Simulation summary

## GaAl3As4 in Amm2, no. 38, +1.5% strain applied along the [100] axis
r²SCAN+D3(BJ)-ATM results
static relative permittivity: 11.0

## WSeTe in P-6m2, no. 187, +0.75% isotropic strain within the (0001) plane
PBE+D3(BJ) results
remark: doubtful
static relative permittivity: 16.1

## CaMgAsI in Pmm2, no. 25
GGA-PBE results
static relative permittivity: 9.7

## tetragonal CaC2
GGA-PBE results
static relative permittivity: 10.5

## GaN, +2.4% equibiaxial strain in (11-20), other strain components zero
GGA-PBE results
remark: doubtful
static relative permittivity: 12.0
observed: unstrained GaN (hexagonal, P63mc): static permittivity 9 (298 K)

## AlN
GGA-PBEsol results
static relative permittivity: 8.5
observed: static permittivity 8.8 (at 10 GHz)

## CdZnSSe in Pmm2, no. 25, +2% equibiaxial strain in (010), other strain components zero
GGA-PBE results
remark: doubtful
static relative permittivity: 11.7

## Y2InN3 in P-3m1, no. 164
GGA-PBEsol results
static relative permittivity: 43.2

## Cs3Cl2Br in Immm, no. 71, -1.2% strain applied along the [100] axis
GGA-PBEsol results
static relative permittivity: 6.0

## zinc-blende CdS in F-43m, no. 216
GGA-PBEsol results
remark: doubtful
static relative permittivity: 9.9
observed: CdS (P63mc): static permittivity 9.12

## 2H-AlP, +2% strain applied along the [1-100] axis
PBEsol+D3(BJ) results
static relative permittivity: 10.6
observed: unstrained AlP (F-43m): static permittivity 9.8 (compilation)

## K2AuAs in Cmcm, no. 63, +1% isotropic strain within the (001) plane
GGA-PBEsol results
remark: doubtful
static relative permittivity: 13.6